First-principles data

SCAN+rVV10 run on Cr8N (space group P42/mnm), neutral antisite nitrogen on the chromium sublattice (8-fold site), 36-atom supercell (remark: doubtful) finished: spin polarisation near the Fermi level = -5.03 %, net spin moment of the cell = 3.295 μB, largest spin moment on one atom = 2.225 μB
TM run on Au4Ag3Al (space group P4/mmm), neutral gold vacancy defect (13-fold site), 32-atom supercell finished: density of states within about 0.4 eV of the Fermi level = 0.295 states/eV per atom
PET-MAD-S 1.6 (machine-learned potential) run on AgGaSe2 (space group P-4m2) finished: volume = 25 Å³/atom [measured: AgGaSe2 (I-42d): volume = 24.42 Å³/atom (diffraction)]
r2SCAN+D3(BJ) run on HfTaS2Te2 (space group P3m1), neutral Te vacancy (next to 3 Ta), 24-atom cell, from the pure elements finished: formation energy = 1.7 eV
DFT (r2SCAN) run on HfVAu4 (space group P4/mmm), (101) surface plane, 6.4 Å thick film finished: work function = 4.7 eV
r2SCAN+D3(BJ) run on Hf3Zr2S9Se (space group P3m1) finished: calculated widest gap near the Fermi level = 0.762 eV, calculated gap between filled and empty levels = 0.762 eV
vdW-DF3-opt2 run on Sc3Pt2, film, in (10-10) orientation,, roughly 12 Å in thickness, outermost Pt sites occupied by Ni finished: density of states within about 0.2 eV of the Fermi level = 0.915 states/eV per atom
DFT (r2SCAN) run on MgMnPd14 (space group P4/mmm), neutral palladium vacancy defect (site 2 of 5), 32-atom supercell finished: mean outward shift of the defect site's first shell of neighbours = -0.037 Å, largest shift of a host atom = 0.045 Å
hybrid DFT (HSE06) run on SrAuBi (space group P63/mmc), neutral strontium vacancy defect, 24-atom supercell finished: calculated gap between filled and empty levels = 0.000 eV
DFT (r2SCAN) run on TiRhZn (space group Cmcm) finished: density of states within about 0.4 eV of the Fermi level = 0.561 states/eV per atom
hybrid DFT (HSE06) run on AgHg2InS4 (space group Cm) finished: calculated band gap = 0.7 eV
AM05 run on BaCaZnS3 (space group Cmcm), gallium replacing zinc, 1-in-6 replacement (remark: doubtful: it includes the strain energy of another functional's geometry) finished: substitution energy = 1.0 eV